{"compound": "Sc2SeO5", "space_group": "Aem2", "method": "r²SCAN+D3(BJ)", "remark": "doubtful", "harmonic mean of the directional hole effective masses [m_0]": 2.462}
{"compound": "ZrTeSe₄", "space_group": "C2/m, #12", "method": "rev-vdW-DF2", "harmonic mean of the directional hole effective masses [m_0]": 0.138}
{"compound": "Cu₂ZnTiS₄", "space_group": "I4̄, #82", "method": "HSE06", "remark": "doubtful", "harmonic mean of the directional hole effective masses [m_0]": 1.169}
{"compound": "MgO2", "space_group": "Pa-3", "method": "r2SCAN", "remark": "doubtful", "harmonic mean of the directional hole effective masses [m_0]": 3.829}
{"compound": "Pb2CdSn2S5", "space_group": "R-3m", "method": "mBEEF", "harmonic mean of the directional hole effective masses [m_0]": 0.237}
{"compound": "Pb₂MgZnS₄", "space_group": "Pm, #6", "method": "WC", "harmonic mean of the directional hole effective masses [m_0]": 0.883}
{"compound": "BaHfNb2O8", "space_group": "P-3m1", "method": "PBEsol", "remark": "doubtful", "harmonic mean of the directional hole effective masses [m_0]": 2.988}
{"compound": "FeSi₂ (iron disilicide)", "space_group": "Cmce, #64", "system": "-3% equibiaxial strain in (010)", "method": "PBEsol", "harmonic mean of the directional hole effective masses [m_0]": 0.276, "strain energy [meV atom⁻¹]": 29.58, "average in-plane stress (σxx + σyy)/2 (tensile > 0) [GPa]": -13.75, "lab value": "unstrained FeSi2 (Cmce): hole mass = 0.9 m_e (multi-band fit to Udono's measured conductivity)"}
{"compound": "K₄InBrCl₄", "space_group": "Cm, #8", "method": "AM05", "harmonic mean of the directional hole effective masses [m_0]": 0.954}
{"compound": "C10H6S2", "space_group": "P-1", "method": "r²SCAN+D3(BJ)", "remark": "doubtful", "harmonic mean of the directional hole effective masses [m_0]": 2.804}
{"compound": "LiMgBN2", "space_group": "I-4m2", "method": "AM05+U", "harmonic mean of the directional hole effective masses [m_0]": 1.180, "Hill-averaged shear modulus GH [GPa]": 25.10, "E_Hill [GPa]": 68.35, "elastic stiffness constant C11 [GPa]": 116.0, "elastic stiffness constant C12 [GPa]": 51.42}
{"compound": "LaBr₃ (lanthanum tribromide)", "space_group": "R3̄, #148", "system": "same cell size and shape as YBr₃", "method": "HLE17", "remark": "doubtful", "harmonic mean of the directional hole effective masses [m_0]": 4.983}
{"compound": "C₂H₁₈CdN₂O₁₂S₂", "space_group": "P1̄, #2", "system": "at a pressure of 1.5 GPa", "method": "r²SCAN+D3(BJ)", "remark": "doubtful", "harmonic mean of the directional hole effective masses [m_0]": 4.076}
{"compound": "Li2Ba2AsBi", "space_group": "Ama2", "method": "PBEsol", "harmonic mean of the directional hole effective masses [m_0]": 0.177, "energy relative to the P6̄m2 ordering [meV atom⁻¹]": -1.730}
{"compound": "MgZn₄STe₄", "space_group": "I4̄m2, #119", "system": "ε_[110] = +4.5%, uniaxial", "method": "PBEsol", "harmonic mean of the directional hole effective masses [m_0]": 0.236, "strain energy [meV atom⁻¹]": 6.728, "uniaxial stress σ (positive in tension) [GPa]": 1.901}
{"compound": "Ba₂TiSnO₆", "space_group": "P4/mmm, #123", "system": "sheared by +5.4% between the [001] and [110] axes", "method": "TASK", "remark": "doubtful", "harmonic mean of the directional hole effective masses [m_0]": 1.209}
{"compound": "Ca2B2SiO7", "space_group": "P-421m", "system": "+2% uniaxial strain along [100], other dimensions held", "method": "r2SCAN", "remark": "doubtful", "harmonic mean of the directional hole effective masses [m_0]": 6.466}
{"compound": "Co₄Sb₄SeS₃", "space_group": "R3, #146", "method": "r2SCAN", "remark": "doubtful", "harmonic mean of the directional hole effective masses [m_0]": 0.469}
{"compound": "ScHfNO2", "space_group": "I212121", "method": "mBJ", "harmonic mean of the directional hole effective masses [m_0]": 1.091}
{"compound": "TiNiGe half-Heusler", "system": "ε_[111] = +2.4%, uniaxial", "method": "LDA", "harmonic mean of the directional hole effective masses [m_0]": 0.869, "strain energy [meV atom⁻¹]": 5.987, "uniaxial stress σ (positive in tension) [GPa]": 6.041}
{"compound": "Mg₂PAs₃", "space_group": "Cmc2₁, #36", "method": "r2SCAN", "harmonic mean of the directional hole effective masses [m_0]": 0.245, "Hill-averaged shear modulus GH [GPa]": 22.69, "E_Hill [GPa]": 59.94, "Voigt-Reuss-Hill Poisson ratio ν_VRH": 0.321, "speed of sound (longitudinal, polycrystalline) [km s⁻¹]": 4.981}
{"compound": "Ag₂Al₂S₃Te", "space_group": "C2, #5", "system": "ε_[001] = -0.8%, uniaxial", "method": "HSE06", "remark": "doubtful", "harmonic mean of the directional hole effective masses [m_0]": 1.447}
{"compound": "RbPbRhF₆", "space_group": "F4̄3m, #216", "system": "at a pressure of 2 GPa", "method": "LDA", "harmonic mean of the directional hole effective masses [m_0]": 4.410}
{"compound": "C16H6Cl2N4", "space_group": "P21/c", "system": "at 3 GPa", "method": "rVV10", "harmonic mean of the directional hole effective masses [m_0]": 1.980}
{"compound": "S (elemental sulfur)", "space_group": "Cmcm, #63", "method": "TASK", "harmonic mean of the directional hole effective masses [m_0]": 1.614}
{"compound": "Ge₄SSeTe₂", "space_group": "C2/m, #12", "method": "AM05", "remark": "doubtful: the gap is so narrow that the bands may be inverted", "harmonic mean of the directional hole effective masses [m_0]": 0.029}
{"compound": "C₁₆F₈I₂", "space_group": "P2₁/c, #14", "system": "at a pressure of 8 GPa", "method": "rVV10", "harmonic mean of the directional hole effective masses [m_0]": 1.526}
{"compound": "SnPbTi2O6", "space_group": "Amm2", "method": "PBEsol", "harmonic mean of the directional hole effective masses [m_0]": 0.453}
{"compound": "orthorhombic stannous selenide", "space_group": "Pnma, #62", "system": "sheared by +1.2% between the [100] and [010] axes", "method": "r²SCAN+rVV10", "harmonic mean of the directional hole effective masses [m_0]": 0.316, "median photon energy hν for optical transitions [eV]": 3.129, "strain energy [meV atom⁻¹]": 0.200, "shear stress τ [GPa]": 0.196, "lab value": "unstrained SnSe (orthorhombic, distorted NaCl, Pnma): hole mass = 0.15 m_e"}
{"compound": "Ag₂CdSiS₃Te", "space_group": "Cm, #8", "system": "under biaxial strain of +2.4% in the (001) plane, other dimensions fixed", "method": "HLE17", "harmonic mean of the directional hole effective masses [m_0]": 1.079}
{"compound": "Cu₂B₂S₃Se", "space_group": "Pc, #7", "method": "PBEsol", "harmonic mean of the directional hole effective masses [m_0]": 0.451, "energy difference ΔE with respect to the C2 arrangement having 50% dissimilar-atom pairs [meV atom⁻¹]": 3.223}
{"compound": "Tl₂MnSiSe₄", "space_group": "I4̄2m, #121", "method": "PBEsol", "harmonic mean of the directional hole effective masses [m_0]": 1.230, "Hill-averaged shear modulus GH [GPa]": 13.27, "E_Hill [GPa]": 34.96, "maximum local spin moment [Bohr magnetons]": 4.199, "Voigt-Reuss-Hill Poisson ratio ν_VRH": 0.318, "speed of sound (longitudinal, polycrystalline) [km s⁻¹]": 2.726}